Task: estimate the MACE-MPA-0+D3(BJ) (machine-learned potential) result for ordered Sn₀.₂₅Ge₀.₂₅Si₀.₅O₂ in Pmmm ([010] axis strained uniaxially by +1.6%).
Answer: volume 9.6 Å³/atom

Task: estimate the PET-OMat-S (machine-learned potential) result for calcite-type GaBO3 in R-3c (+1.5% biaxial strain in the (0001) plane).
Answer: volume 9.1 Å³/atom
Experiment gives unstrained GaBO3 (R-3c) a volume of 8.53 Å³/atom (100 K, diffraction).

Task: estimate the PET-OMAD-S (machine-learned potential) result for RbNaCO₃ in P3m1 ([0001] axis strained uniaxially by -1.5%).
Answer: volume 15.6 Å³/atom

Q: What does GGA-PBE give for Ti₅TaC₆ in C2/m?
A: The volume is 10.4 Å³/atom.

Task: estimate the DFT-LDA result for Al₇N₂P₃As₂ in Cm (6 GPa).
Answer: volume 16.1 Å³/atom

Q: What does GGA-PBEsol give for BaNi2AsSb in I4mm (+1.5% uniaxial strain along [001])?
A: The volume is 21.1 Å³/atom.

Q: What does r2SCAN meta-GGA give for Li₂HfTeO₆ in R3?
A: The volume is 10.5 Å³/atom.

Task: estimate the BLYP result for ordered Hf₀.₇₅Zr₀.₂₅O₂ in Amm2 ([001] axis strained uniaxially by +1%).
Answer: volume 12.0 Å³/atom

Task: estimate the MACE-MPA-0 (machine-learned potential) result for ScPb2BiO6 in Fm-3m.
Answer: volume 14.7 Å³/atom

Q: What does GGA-PBEsol give for zinc silicon nitride in R3m (biaxially strained by +2.4% in the (0001) plane)?
A: The volume is 10.8 Å³/atom.

Q: What does PBE+D3(BJ) give for SnPtTe4 in P2/m (+2% uniaxial strain along [010])?
A: The volume is 27.1 Å³/atom.

Task: estimate the GGA-PBEsol result for Cs2LiVO4 in Cmc21 (+1% biaxial strain in the (001) plane).
Answer: volume 18.8 Å³/atom
Experiment gives unstrained Cs2LiVO4 (Cmc21) a volume of 19.02 Å³/atom (diffraction).

Q: What does r2SCAN meta-GGA give for B₂NP in R3m?
A: The volume is 8.8 Å³/atom.

Task: estimate the EAM (force field) result for CoPd2Ni in P4/mmm.
Answer: volume 13.2 Å³/atom

Task: estimate the PET-OMAD-S (machine-learned potential) result for MoGaAs in I4mm.
Answer: volume 14.9 Å³/atom

Q: What does PET-OMat-S (machine-learned potential) give for W2AlN in P63/mmc?
A: The volume is 12.9 Å³/atom.

Task: estimate the PBE+D3(BJ) result for ReSSe in R3m.
Answer: volume 17.9 Å³/atom

Q: What does GGA-PBEsol give for fcc gold?
A: The volume is 17.0 Å³/atom.
In the lab, Au (Fm-3m) shows a volume of 16.96 Å³/atom (diffraction).

Q: What does GFN1-xTB (tight binding) give for ordered Si₀.₅Sn₀.₅ in R3m?
A: The volume is 27.4 Å³/atom.

Q: What does PET-OMAD-S (machine-learned potential) give for TaV₅CN₅ in P3m1?
A: The volume is 8.9 Å³/atom.

Q: What does r2SCAN meta-GGA give for ScAuSi in P-6m2 (biaxially strained by -1% in the (0001) plane)?
A: The volume is 17.5 Å³/atom.
When unstrained ScAuSi (P-6m2) is measured, the volume is 17.42 Å³/atom (diffraction).

Q: What does PET-OMat-S (machine-learned potential) give for Zr₃NbC₄ in R-3m?
A: The volume is 12.6 Å³/atom.

Q: What does GGA-PBEsol give for HfSi₃O₈ in C2/m?
A: The volume is 9.0 Å³/atom.

Task: estimate the GGA-PBEsol result for stannite Cu₂CdSiTe₄ ([110] axis strained uniaxially by +0.8%).
Answer: volume 27.5 Å³/atom